Simulation summary

Q: What does r2SCAN+rVV10 give for W2MoTe4 [P-1]?
A: The mean atomic volume is 25.7 Å^3/atom.

Task: estimate the r2SCAN+rVV10 result for NbAsO4 [P2_1/c].
Answer: mean atomic volume 13.3 Å^3/atom

Q: What does r2SCAN+rVV10 give for LiBiTeI2 [P3m1]?
A: The mean atomic volume is 36.4 Å^3/atom.

Q: What does r²SCAN give for Tb5Mg24 [I-43m]?
A: The mean atomic volume is 24.6 Å^3/atom.

Task: estimate the r²SCAN result for RbNi12CuZn9Sb2 [P4/mmm].
Answer: mean atomic volume 14.1 Å^3/atom

Task: estimate the r2SCAN+rVV10 result for K2Ba2Te3 [P213].
Answer: mean atomic volume 39.1 Å^3/atom

Task: estimate the HSE06 result for Na2MgGeO4 [I-4].
Answer: mean atomic volume 13.3 Å^3/atom

Task: estimate the r²SCAN result for TaO(AsO4) [Pnma].
Answer: mean atomic volume 15.8 Å^3/atom

Task: estimate the r2SCAN+rVV10 result for BaLa2AlO4N [I4/mcm].
Answer: mean atomic volume 15.2 Å^3/atom

Q: What does r²SCAN give for Mg5O4Te [Cmcm]?
A: The mean atomic volume is 14.8 Å^3/atom.

Task: estimate the r2SCAN+U result for SrY2Co2Si3O12 [I4_1/acd].
Answer: mean atomic volume 11.4 Å^3/atom

Task: estimate the r²SCAN result for lanthanum dicyanamide [Cmcm].
Answer: mean atomic volume 15.1 Å^3/atom

Task: estimate the HSE06+D3 result for PtSeO3 [C2/m].
Answer: mean atomic volume 14.6 Å^3/atom

Q: What does r²SCAN give for cerium monosilicide [Pnma]?
A: The mean atomic volume is 24.4 Å^3/atom.
When CeSi (Pnma) is measured, the volume is 24.42 Å³/atom (diffraction).

Task: estimate the r2SCAN+rVV10 result for Y4MnS7 [Cm].
Answer: mean atomic volume 21.8 Å^3/atom

Task: estimate the r²SCAN result for Ca2ZnAl2GeSi2 [P3m1].
Answer: mean atomic volume 21.4 Å^3/atom

Task: estimate the r2SCAN+rVV10 result for Sc3In3Se4S2 [Cmcm].
Answer: mean atomic volume 23.9 Å^3/atom

Task: estimate the r²SCAN result for yttrium sulfide [Fddd] (spin-restricted).
Answer: mean atomic volume 26.1 Å^3/atom
When Y2S3 (P21/m) is measured, the volume is 23.57 Å³/atom (293 K, diffraction).

Q: What does r²SCAN give for Na2Sc24Sb6N21 [P-31m]?
A: The mean atomic volume is 14.2 Å^3/atom.

Q: What does r2SCAN+U give for Ni5MnO6 [P3_112]?
A: The mean atomic volume is 9.4 Å^3/atom.

Q: What does r2SCAN+rVV10 give for Li2AgAs [Cmcm]?
A: The mean atomic volume is 17.5 Å^3/atom.

Q: What does r²SCAN give for TiNb3WOsB4 [Pm]?
A: The mean atomic volume is 11.9 Å^3/atom.

Q: What does r2SCAN+rVV10 give for silicon diiodide [P6_3/m]?
A: The mean atomic volume is 52.0 Å^3/atom.

Task: estimate the r2SCAN+rVV10 result for AgHg2InS4 [I-42m].
Answer: mean atomic volume 24.9 Å^3/atom